| formula | symmetry | theory | volume [Å³ per atom] | measured |
|---|---|---|---|---|
| Nb2AlC MAX phase | - | MS0 | 14.5 | - |
| TiPt3S3Te3Se2 | Cm, #8 | rev-vdW-DF2 | 22.0 | - |
| Pt3AuSb8 | R-3, #148 | r2SCAN | 23.5 | - |
| V5Sn | Cmmm, #65 | r2SCAN | 14.5 | - |
| TiMnCoSn | F-43m, #216 | r2SCAN | 13.7 | - |
| Tl2Ga2S3Se | Pm, #6 | r2SCAN | 24.0 | - |
| LiLa2AuO2Se2 | P-4m2, #115 | MACE-MPA-0 (machine-learned potential) | 19.4 | - |
| Na5AuBr4 | C2/m, #12 | PBEsol | 26.1 | - |
| Ti6NO | P-31c | SevenNet-l3i5 (machine-learned potential) | 13.9 | - |
| SrIrZnSn | R3m, #160 | MACE-MPA-0 (machine-learned potential) | 24.8 | - |
| Te2BiAsCl2 | Cm | PET-MAD-S 1.6+D3(BJ) (machine-learned potential) | 30.3 | - |
| Co2NiAl3 | P3m1, #156 | PET-OMat-S (machine-learned potential) | 12.7 | - |
| MgLa2Al | P4/mmm, #123 | r2SCAN | 29.6 | - |
| Rb2PdSe2 | Immm, #71 | HSE06 | 29.8 | - |
| Zr3Al2O | P4132 | SevenNet-0 (machine-learned potential) | 16.8 | - |
| Sn3SiO8 | Immm | PBEsol | 11.1 | - |
| strontium indate (SrIn2O4) | Fd-3m, #227 | PBEsol | 15.1 | SrIn2O4 (Pnma): volume 13.10 Å³/atom (diffraction) |
| chalcopyrite cadmium tin arsenide | - | MACE-MPA-0 (machine-learned potential) | 29.4 | - |
| InSb2O4Br | P4/mmm, #123 | r2SCAN | 15.8 | - |
| ZrTaCSn | P-3m1, #164 | PBEsol | 16.4 | - |
| MgCdZn2Te4 | Fmm2, #42 | HSE06 | 31.7 | - |
| Ag2In2SSe3 | C2, #5 | PET-OMat-S (machine-learned potential) | 28.0 | - |
| Zr4AuIn3 | P4/mmm | r2SCAN | 21.3 | - |
| Mn2Ni10Al3Ga | Amm2, #38 | PBEsol | 11.3 | - |